Calculated properties

Crystal  Space group  System  Method  Remark  Result  observed
BaZrGe2  Pmn21  +2% uniaxial strain along [010]  LDA  -  largest Ge–ligand distance in the first coordination shell 3.229 Å; mean lateral strain ε_lat -0.589 %  -
vacancy-ordered double perovskite SnK2Br6  Fm-3m  -  PBEsol  -  G_Hill 6.54 GPa; E_VRH 16.95 GPa; elastic stiffness c11 19.55 GPa; elastic stiffness c12 10.98 GPa; elastic stiffness c44 8.69 GPa  -
SbVSe4  -  sheet, +1.6% uniaxial strain in its plane, at right angles to a shortest lattice vector  LDA  -  N(E) within ~0.2 eV of EF 0.480 states/eV per atom; maximum atom-resolved spin moment 0.000 μB; strain energy Es 2.139 meV atom⁻¹; σ2D (uniaxial, tensile positive) 0.824 N/m  -
rhombohedral ordered MnTe0.5Se0.5  R-3m  shear strain of +1.5% between the [11-20] and [0001] directions  MACE-MPA-0 (machine-learned potential)  -  strain energy Es 0.488 meV atom⁻¹; shearing stress 0.474 GPa  -
AlGa5Se6  -  sheet, -0.75% biaxial strain in its plane  HSE06@PBE  -  calculated minimum direct band gap 2.988 eV  -
rhombohedral BiKTe2  R-3m  ε_biax = -0.8% in the (0001) plane  PBE  without LO-TO splitting  highest Γ-point phonon frequency 126 cm-1  -
PbBr2  -  freestanding sheet  PBE0@PBE  -  ionization potential 7.9 eV  -
orthorhombic perovskite TiBaO3  -  -  PET-OMAD-S (machine-learned potential)  -  volume per atom 13 Å³/atom  volume 12.85 Å³/atom (diffraction)
ZrHfN2  P-6m2  -  r2SCAN+rVV10  doubtful  average band velocity magnitude at EF 4.813 10⁵ m/s  -
Ge2Si3  C2/m  -2% biaxial strain in the (001) plane  GFN1-xTB (tight binding)  doubtful: the gap is so narrow that the bands may be crossed or inverted  calculated bandgap energy 0.1 eV  -
tetragonal NbNaO2S  P4/mmm  under 20 GPa pressure  BLYP  -  calculated bandgap energy 0.8 eV  -
SnGe2Pb2  R3m  -  PET-OMAD-S (machine-learned potential)  -  lowest zone-center optical phonon frequency (negative if imaginary) 10.14 cm-1  -